First-principles data

[HSE12] rhombohedral TiSn3S7Se in R3m: calculated minimum vertical band gap = 1.603 eV
[r2SCANh] CuNbO3 in C2/m, -1% biaxial strain in the (001) plane: calculated minimum vertical band gap = 2.090 eV, strain energy Es = 0.987 meV/atom, direction-averaged in-plane stress σip (positive for tension) = -1.180 GPa [measured: unstrained CuNbO3 (C2/m): smallest direct gap 2.09 eV (powder, diffuse reflectance)]
[HSE12s] rhombohedral ordered AlAs0.4Sb0.6 in R3m: calculated minimum vertical band gap = 1.103 eV
[PBE0-1/3] kesterite Cu2ZnGeS4 in I-4, -1.5% biaxial strain in the (110) plane: calculated minimum vertical band gap = 3.442 eV [measured: unstrained Cu2ZnGeS4 (I-4): band gap 2.11 eV (10 K, optical transmission)]
[TPSS] RbKSc2S4 in P-6m2: calculated minimum vertical band gap = 2.730 eV
[HSE06] delafossite AgInO2, -2.4% strain applied along the [1-100] axis: calculated minimum vertical band gap = 2.510 eV, strain energy Es = 3.931 meV/atom, longitudinal stress in uniaxial tension (+) or compression (−) = -3.530 GPa [measured: unstrained AgInO2 (3-layer polytype, R-3m): smallest direct gap 3.0 eV (powder, diffuse reflectance)]
[r2SCAN+rVV10] SiP in C2/m: calculated minimum vertical band gap = 1.293 eV [measured: SiP (Cmc21): band gap 1.71 eV]
[mBEEF] Sc2O2ClI in P4mm: calculated minimum vertical band gap = 2.922 eV
[r2SCAN+rVV10] monoclinic Ba2CaPbSe4 in P2/m: calculated minimum vertical band gap = 2.573 eV
[r²SCAN] monoclinic BiInF4 in C2/c: calculated minimum vertical band gap = 2.477 eV
[Hartree-Fock+SOC] tetragonal ScOBr in P4/nmm: calculated minimum vertical band gap = 12.53 eV
[HSE06] tetragonal Cs2SrMgI2Br4 in I4/mmm: calculated minimum vertical band gap = 4.758 eV, hole eff. mass (directional harmonic avg.) = 1.167 m_0